Simulation summary

[HSE] orthorhombic In3AlAs2Sb2 [Amm2, no. 38], neutral Sb_Al defect, 32-atom host supercell: computed largest gap near EF = 0.396 eV, computed energy of the lowest unoccupied state relative to the highest occupied state = 0.396 eV
[r²SCAN] Hf2TiRh2NiAl3 [Amm2], neutral Rh vacancy, 27-atom cell, from the pure elements: E_form = 3.25 eV
[rMS-RPBEl] orthorhombic AgInSe2 [Pna21, no. 33], (100) facet, t_film = 3.7 Å: computed band-gap energy = 2.18 eV; vs experiment: bulk AgInSe2 (I-42d): band gap 1.2 eV
[AM05] Sc2Pd2Ga [Immm], (100) surface, 8.5 Å film: workfunction = 3.74 eV
[r²SCAN+D3(BJ)] Cu2VSeS3 [Cm]: electronic density of states near the Fermi level (within about 0.4 eV) = 0.578 states/eV per atom, mixing energy relative to Cu2VS4 and Cu2VSe4 in the P-42m structure = -3.031 meV atom⁻¹
[r²SCAN] cubic Ra2SrPtO6 [Fm-3m, no. 225], Lu_Ra defect, 1/8 substitution: unit-cell parameter a = 8.583 Å, average nearest-neighbor distance at the 12-coordinate dopant site = 2.831 Å, relative change in volume per atom = -2.400 %
[N12-SX] Hf2ZrS4Se2, neutral v_Hf defect (site 2 of 2) in a sheet, 36-atom host supercell (remark: doubtful): conduction band minimum below the vacuum level = 6.57 eV
[HSE] CaRuGa2 [Pnma], (100) surface, 7.3 Å film (remark: doubtful): computed band-gap energy = 0.21 eV
[rVV10] monoclinic ZrPt2Se4Te2 [Cm, no. 8], 2D form, 1 monolayer: heat of formation = -0.46 eV/atom
[HSE] AgGa3Al [P63mc] (remark: doubtful: it includes the strain energy of another functional's geometry): heat of formation = 0.03 eV/atom
[r²SCAN] CaPd2GeSi [P4/nmm], neutral Pd-on-Ca antisite, 30-atom cell: electronic density of states near the Fermi level (within about 0.4 eV) = 0.423 states/eV per atom
[GGA-PBEsol] TiAu12Ag3 [P4/mmm], neutral Ti-on-Ag antisite (site 1 of 2), 32-atom cell: electronic density of states near the Fermi level (within about 0.4 eV) = 0.658 states/eV per atom, spin polarization near the Fermi level = 19.86 %, net magnetic moment of the simulation cell (spin only) = 2.84 μB, maximum spin magnetic moment on a single atom = 0.748 μB
[MACE-MPA-0+D3(BJ) (machine-learned potential)] rhombohedral CaZrO3 [R3c, no. 161], (11-20) facet, t_film = 11.3 Å: surface formation energy = 1.42 J m-2
[r²SCAN] monoclinic Rb2CaSn2Se4 [C2/m, no. 12] (remark: doubtful): mh* (harmonic average over directions) = 0.594 m_e
[r²SCAN] HoFe3B2 [P6/mmm]: electronic density of states near the Fermi level (within about 0.4 eV) = 1.042 states/eV per atom, spin polarization near the Fermi level = -69.95 %, maximum spin magnetic moment on a single atom = 3.467 μB
[HSE] monoclinic Ca6Al2O [C2/m, no. 12], N_O defect, 1/4 substitution: electronic density of states near the Fermi level (within about 0.4 eV) = 0.571 states/eV per atom
[r²SCAN] Ca2SnO4 [Pbam], Ag substituting for Ca, 1 in 8: substitutional energy = 6.85 eV
[GGA-PBEsol] monoclinic Sc6As4TeS [C2/m, no. 12]: mean atomic volume = 20.1 A^3/atom
[GGA-PBEsol] hexagonal Y4ZnN3 [P63/mmc, no. 194], neutral v_N defect (site 1 of 2), 48-atom host supercell: electronic density of states near the Fermi level (within about 0.4 eV) = 0.498 states/eV per atom
[vdW-DF-cx] orthorhombic Y2Ni2Ga [Immm, no. 71], (100) facet, t_film = 8.3 Å: workfunction = 3.09 eV
[GGA-PBEsol] D019 WIr3, (0001) facet, t_film = 4.4 Å: electronic density of states near the Fermi level (within about 0.2 eV) = 1.170 states/eV per atom
[r²SCAN+D3(BJ)] trigonal TaSn4S7Se3 [P3m1, no. 156], neutral v_Se defect (site 2 of 3), supercell size: 45 atoms, reference: pure elements: E_form = 1.56 eV
[r²SCAN50] rhombohedral Sc6ReO12 [R-3, no. 148] (remark: doubtful): computed largest gap near EF = 5.070 eV
[GGA-PBEsol] rhombohedral CoCu [R-3m, no. 166], (10-11) facet, t_film = 6.4 Å: electronic density of states near the Fermi level (within about 0.2 eV) = 0.836 states/eV per atom, spin polarization near the Fermi level = -59.12 %, maximum spin magnetic moment on a single atom = 1.689 μB
[r²SCAN+D4] hexagonal CuAuO2 [P63/mmc, no. 194], (10-10) facet, t_film = 7.7 Å: workfunction = 6.01 eV
[LDA+U] monoclinic Cu2SO5 [C2/m, no. 12]: maximum spin magnetic moment on a single atom = 0.000 μB; vs experiment: ordered moment 0.86 μB (monoclinic dolerophanite, for Cu, 1.5 K, neutron powder diffraction)
[r²SCAN] α-Sn [Fd-3m, no. 227], Al_Sn defect, 12.5% Al substitution: electronic density of states near the Fermi level (within about 0.4 eV) = 0.372 states/eV per atom
[r²SCAN] Fe2Pd8Au [C2/m]: unit-cell parameter a = 13.87 Å, lattice constant b = 3.941 Å, lattice parameter c = 6.238 Å, density = 11.82 g cm⁻³, avg. NN distance rNN = 2.636 Å, interaxial angle β in the conventional cell = 107.1 deg
[r²SCAN] monoclinic CsRbAg2ZrTe4 [P2, no. 3], neutral Ag_Zr defect, 36-atom host supercell: net magnetic moment of the simulation cell (spin only) = 2.996 μB, maximum spin magnetic moment on a single atom = 0.355 μB
[SevenNet-0 (machine-learned potential)] monoclinic Sr2AlGaP4O16 [C2/m, no. 12]: heat of formation = -2.44 eV/atom
[SevenNet-l3i5 (machine-learned potential)] ilmenite ZnSnO3, (10-11) facet, t_film = 4.4 Å: surface formation energy = 1.37 J m-2
[HSE] trigonal CdHg5S2Te4 [P3m1, no. 156]: computed energy of the lowest unoccupied state relative to the highest occupied state = 0.000 eV